Computed values

Q: What does CHGNet 0.3.0 (machine-learned potential) give for alpha-cristobalite-like CO2 in P41212?
A: The bulk modulus is 100 GPa.
When CO2 (Pa-3) is measured, the bulk modulus is 8 GPa (from measured speeds of sound).

Task: estimate the non-SCC DFTB (tight binding) result for 24R-silicon carbide.
Answer: volume 10.5 Å³/atom
Experiment gives SiC (R3m) a volume of 10.37 Å³/atom (24-layer polytype, diffraction).

Task: estimate the PBE+D3(BJ) result for SnSb2O6 in R3 (+1% uniaxial strain along [11-20]).
Answer: mean electron effective mass 1.32 m_e

Task: estimate the PBEsol result for Zn<sub>2</sub>CdMgS<sub>4</sub> in No. 38 (remark: without LO-TO splitting).
Answer: highest zone-center phonon frequency 349 cm-1

Task: estimate the PBE+D3(BJ) result for CdSnO2 in Pm (on the lattice of MgSnO2).
Answer: computed smallest direct gap 0.540 eV

Task: estimate the r²SCAN result for MoWGeSi<sub>3</sub> in No. 99 (ε<sub>biax</sub> = +1% in the (001) plane).
Answer: strain normal to the (001) plane -0.351 %

Task: estimate the PBE result for GaAlO3 in R-3.
Answer: mean electron effective mass 0.31 m_e

Task: estimate the PET-MAD-S 1.6 (machine-learned potential) result for CdPb<sub>2</sub>SeTe<sub>2</sub> in No. 107.
Answer: volume 31.0 Å³/atom

Q: What does rev-vdW-DF2 give for BP (boron phosphide) in No. 187 (ε<sub>biax</sub> = -1% in the (0001) plane)?
A: The mean electron effective mass is 0.32 m_e.
Measurements on unstrained BP (zincblende, F-43m) find an electron mass of 0.67 m_e (300 K).

Task: estimate the PET-OMAD-S (machine-learned potential) result for rhombohedral antimony.
Answer: lowest optical phonon at the zone centre (negative if imaginary) 92.05 cm⁻¹

Task: estimate the PBE result for Fe<sub>3</sub>O<sub>4</sub> (iron(II,III) oxide) in No. 109.
Answer: net magnetic moment 0.00 μB/atom
As measured, Fe3O4 (magnetite, Fd-3m) has a saturation moment per atom of 0.586 μB (0 K).

Q: What does MACE-MPA-0 (machine-learned potential) give for NbTaC<sub>2</sub> in No. 227?
A: The shear modulus (Hill average) is 198.7 GPa, the Young's modulus (Hill average) is 503.6 GPa, the highest zone-centre vibration of the computed cell is 676.9 cm⁻¹ and the energy relative to the P4/mmm order is -1.676 meV/atom.

Q: What does PBE+D3(BJ) give for AlB<sub>3</sub>As<sub>4</sub> in No. 44?
A: The density is 3.910 g/cm³, the mean distance to the nearest neighbour is 2.011 Å, the lattice constant a is 3.515 Å, the lattice constant b is 13.86 Å, the lattice constant c is 6.264 Å and the mean distance from the As site to its first shell of neighbours is 2.013 Å.

Q: What does PBEsol give for SnCu<sub>5</sub> in No. 187?
A: The density is 8.690 g/cm³, the mean distance to the nearest neighbour is 2.544 Å, the lattice constant a is 2.815 Å, the lattice constant c is 12.15 Å and the mean distance from the Sn site to its 12 nearest neighbours is 2.817 Å.

Task: estimate the PBE+U result for Co<sub>2</sub>Na<sub>2</sub>SO<sub>6</sub> in No. 2.
Answer: formation energy -1.52 eV/atom

Task: estimate the rev-vdW-DF2 result for zincblende zinc selenide (ε<sub>biax</sub> = +2.4% in the (001) plane).
Answer: computed band gap 0.99 eV
Experiment gives ZnSe (F-43m) a band gap of 2.7 eV (p-type).